Q: What does HSE06 give for YSc2Al3N6 in P-3m1?
A: The calculated band gap is 0.98 eV.

Q: What does PBEsol+SOC give for Mg5TiAl2 in C222?
A: The magnetic moment is 0.13 μB/atom.

Task: estimate the PBEsol result for Sn3S in R-3c.
Answer: formation energy -0.06 eV/atom

Q: What does PBEsol give for Cs2ThBr6 in P-3m1 (remark: doubtful: two programs disagree under PBEsol)?
A: The birefringence (extraordinary less ordinary index) is -0.035.

Q: What does HSE06 give for K2MgGeCl6 in R-3?
A: The calculated smallest direct gap is 4.533 eV.

Q: What does PBEsol give for Sc3CoIn2 in P4/mmm?
A: The magnetic moment is 0.06 μB/atom.

Experiment gives unstrained GaN (P63mc) a highest zone-centre phonon of 692 cm⁻¹ (300 K, inelastic x-ray scattering).
Task: estimate the PBEsol result for alpha-gallium mononitride (+1% (10-10) biaxial strain) (remark: without LO-TO splitting).
Answer: highest zone-center phonon 665 cm-1

Task: estimate the EAM (force field) result for Fe2CoPt2Ni in P4mm.
Answer: lowest optical phonon at the zone centre (negative if imaginary) 67.02 cm⁻¹

Task: estimate the HSE06 result for InAlB2P4 in Pmm2 (under an applied pressure of 2.5 GPa).
Answer: longest distance from B to its first shell of neighbours 2.066 Å and change in volume -2.143 %

As measured, Cu3N (Pm-3m) has a volume of 13.87 Å³/atom (diffraction).
Q: What does r²SCAN give for Cu3N (tricopper nitride) in P6_322?
A: The volume is 10.8 Å³/atom.

Q: What does LDA give for Al2TaNbO8 in Immm?
A: The formation energy is -3.19 eV/atom.

Task: estimate the LDA result for NaLiSO4 (sodium lithium sulfate) in I-4.
Answer: shear modulus (Hill average) 8.88 GPa, Young's modulus (Hill average) 25.09 GPa, elastic constant C11 67.68 GPa, elastic constant C12 42.79 GPa and elastic constant C13 42.23 GPa

Task: estimate the r2SCAN+D3(BJ) result for Hf2ZrS2Te2Se2 in C2/m.
Answer: volume 26.3 Å³/atom

Task: estimate the PBEsol result for Cs2TlVSe4 in I-42m (-0.75% uniaxial strain along [110]) (remark: without LO-TO splitting).
Answer: highest zone-center phonon 381 cm-1

Q: What does r²SCAN give for inverse Heusler Mn2RuSn in F-43m?
A: The density of states within about 0.2 eV of the Fermi level is 0.304 states/eV per atom, the mean Fermi velocity is 5.086 10⁵ m/s, the spin polarisation near the Fermi level is 75.63 % and the largest spin moment on one atom is 4.005 μB.

Q: What does PBEsol give for InGa2B2As5 in R3m?
A: The bulk modulus is 79 GPa.